Simulation summary

formula	symmetry	case	method	remark	result	lab value
TaTiNb5Pd	Immm	+2.4% uniaxial strain along [100]	r²SCAN	-	unit-cell parameter a 6.634 Å; b-axis lattice constant 6.439 Å; c 6.524 Å; calculated density 9.531 g/cm³; average nearest-neighbour interatomic distance 2.829 Å; minimum distance from Pd to its nearest neighbors 2.829 Å	-
Pb3SnZnTe5	R3m	-	PBEsol	-	formation enthalpy -0.29 eV atom⁻¹	-
C2H8MnN2O4Te2	P2_1/c	at p = 8 GPa	HLE16	doubtful	hole conductivity effective mass (directional harmonic mean) 0.872 m0	-
TbPtC2	Amm2	-	PBEsol	-	electronic DOS in a window of about ±0.2 eV centered on the Fermi energy 1.904 states/eV per atom; average electron speed at the Fermi level 0.690 10⁵ m/s; spin polarization around the Fermi energy -89.99 %; maximum spin magnetic moment on a single atom 5.740 μB	-
montroydite (HgO)	-	under biaxial strain of -1.6% in the (010) plane	ωB97X	-	calculated smallest direct gap 7.932 eV	-
In2Ga4AlP7	R3m	-	r²SCAN	-	calculated bandgap energy 1.54 eV	-
Ni2In	C2/m	-	MACE-MPA-0 (machine-learned potential)	-	cell volume per atom 14.1 Å^3/atom	Ni2In (P63/mmc): volume 13.56 Å³/atom (diffraction)
Zn2Cd3S3Se2	R3m	-	SOGGA	doubtful: it includes the strain energy of another functional's geometry	formation enthalpy -0.56 eV atom⁻¹	-
Cu6MoO8	Pm-3	-	r²SCAN	doubtful	formation enthalpy -0.87 eV atom⁻¹	-
La2NiSn	Pnma	-	HSE12	-	calculated bandgap energy 0.00 eV	-
BaLuP2O8	P-3m1	at p = 4 GPa	HSE06	-	cell volume per atom 15.0 Å^3/atom	-
ScGe3BiTe6	R3m	at 6 GPa	r²SCAN+rVV10	doubtful: the average over energy may be far from the value at the Fermi level itself, and can even change the other way	electronic DOS in a window of about ±0.4 eV centered on the Fermi energy 0.277 states/eV per atom	-